DFT results

[PBE] NbIr (P4/mmm): volume = 16.1 Å³/atom; vs measured: volume = 15.66 Å³/atom (diffraction)
[PW91] TiMgO₃ (C2/c) (remark: doubtful): hole mass (harmonic mean over directions) = 3.316 m_e
[MACE-MPA-0 (machine-learned potential)] VRbCl₃ (P6₃/mmc), +1.5% (0001) biaxial strain (remark: without LO-TO splitting): highest zone-center phonon frequency = 252 cm-1
[PET-OMAD-S (machine-learned potential)] Al₄Ni (C2/m), at p = 10 GPa: volume = 13.2 Å³/atom
[PBE] NiO, 2D sheet: net magnetic moment = 0.55 μB/atom
[PBEsol] Au3InSn4 (P-3m1), -2.25% biaxial strain in the (11-20) plane: strain normal to the (11-20) plane = 2.883 %
[PET-OMat-S+D3(BJ) (machine-learned potential)] 4H-ZnS (P6₃mc), +1% (0001) biaxial strain: volume = 19.7 Å³/atom; vs measured: unstrained ZnS (4-layer polytype, P63mc): volume = 19.81 Å³/atom (diffraction)
[PBEsol] monoclinic HfO₂, at p = 6 GPa (remark: doubtful): hole mass (harmonic mean over directions) = 2.068 m_e
[MACE-MPA-0 (machine-learned potential)] Rb3NbO8 (I-42m): volume = 17.7 Å³/atom
[PBE] B2 AlRh: volume = 13.5 Å³/atom
[WC] TaScSe₂Te₂ (P6̄m2): density of states within about 0.2 eV of the Fermi level = 0.888 states/eV per atom
[r2SCAN+rVV10] B2 MgAg (Pm-3m): density of states within about 0.2 eV of the Fermi level = 0.266 states/eV per atom, mean Fermi velocity = 13.29 10⁵ m/s, shear modulus (Hill average) = 33.81 GPa, Young's modulus (Hill average) = 88.05 GPa, elastic constant C11 = 94.47 GPa, elastic constant C12 = 63.98 GPa; vs measured: C11 = 83.8 GPa (beta', single crystal, 300 K), C12 = 57.65 GPa (beta', single crystal, 200 K)
[PBE] SnHfSrBaO₆ (F4̄3m): formation energy = -2.75 eV/atom
[r2SCAN+rVV10] SnMgSe₂ (P4/mmm): bulk modulus = 61 GPa
[PBEsol] ordered Ba₀.₅Sr₀.₅ZrO₃ (P4/mmm): formation energy = -3.38 eV/atom
[PBE] BiSbS₃, 2D sheet: ionization energy = 5.89 eV
[LDA] MgGeSb₂ (R3m): formation energy = 0.05 eV/atom
[PBE+D3(BJ)] 2H-WSSe: lattice constant a = 3.214 Å, lattice constant c = 12.43 Å, density = 8.808 g/cm³, mean distance to the nearest neighbour = 2.452 Å
[HSE06@PBE] AgLi₅Cl₆ (P3̄m1), uniaxial strain ∥ [11̄00]: -1.5%: calculated band gap = 4.98 eV
[PBE] ordered CuIn₀.₅Al₀.₅O₂ (Imm2), -1% (100) biaxial strain (remark: doubtful): hole mass (harmonic mean over directions) = 3.141 m_e
[PBE+D3(BJ)] Janus SnSSe: mean electron effective mass = 0.32 m_e
[optB88-vdW] PtSnS₄ (C2/m), biaxially strained by +3% in the (001) plane, cell otherwise fixed: calculated band gap = 0.63 eV
[revPBE+D3(BJ)] ordered In₀.₁₂₅Ga₀.₈₇₅Se₀.₈₇₅S₀.₁₂₅ (P3m1), uniaxial strain ∥ [112̄0]: +1%: calculated smallest direct gap = 0.730 eV
[PBE0@PBE] HfSnO₃ (R3̄): calculated smallest direct gap = 4.899 eV